Calculated properties

Al2SSe2 (I4_1md), under 2 GPa
functional: HSE06+BSE
reflectance at 589 nm: 17.00 %
refractive index at a wavelength of 589 nm: 2.403

Ag4Mg5Tl (P4/mmm), +1.5% biaxial strain in the (001) plane
functional: DFT (r2SCAN)
reflectance at 589 nm: 81.82 %
refractive index at a wavelength of 589 nm: 1.115
Im(ñ) at 589 nm: 4.478
refractive index at a wavelength of 193 nm: 0.537
Im(ñ) at 193 nm: 1.373

BN (F-43m), +3.6% shear strain between [110] and [001]
functional: HSE06+BSE
reflectance at 589 nm: 14.79 %
refractive index at a wavelength of 589 nm: 2.250
refractive index at a wavelength of 193 nm: 2.590
Im(ñ) at 193 nm: 0.000
expt.: unstrained BN (F-43m): refractive index = 2.1 (300 K, infrared)

GaFeMn2N (P4/mmm)
functional: rMS-RPBEl
reflectance at 589 nm: 39.54 %
refractive index at a wavelength of 589 nm: 3.358
Im(ñ) at 589 nm: 1.795
refractive index at a wavelength of 193 nm: 1.305
Im(ñ) at 193 nm: 2.269

1T-PdSe2, ε_[1-100] = -1%, uniaxial
functional: DFT-LDA
reflectance at 589 nm: 68.61 %
refractive index at a wavelength of 589 nm: 2.790
Im(ñ) at 589 nm: 4.603
refractive index at a wavelength of 193 nm: 1.759
Im(ñ) at 193 nm: 1.091

In2AuPdZr2Mg2 (P-4m2)
functional: r²SCAN+rVV10
reflectance at 589 nm: 44.74 %
refractive index at a wavelength of 589 nm: 2.806
Im(ñ) at 589 nm: 2.414
refractive index at a wavelength of 193 nm: 1.396
Im(ñ) at 193 nm: 2.584

Bi2ZnO6 (Pnnm)
functional: DFT (PBEsol)
reflectance at 589 nm: 24.94 %
Im(ñ) at 589 nm: 1.052
refractive index at a wavelength of 193 nm: 2.234
Im(ñ) at 193 nm: 1.068

Cu2NiCoLa2Si4 (P4mm), (110) plane strained biaxially by +3%
functional: DFT (r2SCAN)
reflectance at 589 nm: 45.86 %
refractive index at a wavelength of 589 nm: 2.424
Im(ñ) at 589 nm: 2.487
refractive index at a wavelength of 193 nm: 1.713
Im(ñ) at 193 nm: 2.214

NiSrH6 (R-3m)
functional: DFT (PBEsol)
remark: doubtful: two programs disagree under PBEsol
reflectance at 589 nm: 28.10 %

Cu4CdCaO6 (Pmm2), +1% (001) biaxial strain, out-of-plane dimension fixed
functional: DFT (PBEsol)
reflectance at 589 nm: 26.14 %
refractive index at a wavelength of 589 nm: 1.859
Im(ñ) at 589 nm: 1.376
refractive index at a wavelength of 193 nm: 1.725
Im(ñ) at 193 nm: 1.092

LaScOTe2 (P4/nmm)
functional: revTPSS
reflectance at 589 nm: 37.00 %
refractive index at a wavelength of 589 nm: 3.657
Im(ñ) at 589 nm: 1.236
refractive index at a wavelength of 193 nm: 1.793
Im(ñ) at 193 nm: 1.742

GaAg5As (P4/mmm)
functional: TPSS
reflectance at 589 nm: 59.58 %
refractive index at a wavelength of 589 nm: 1.821
Im(ñ) at 589 nm: 3.172
refractive index at a wavelength of 193 nm: 1.032
Im(ñ) at 193 nm: 1.585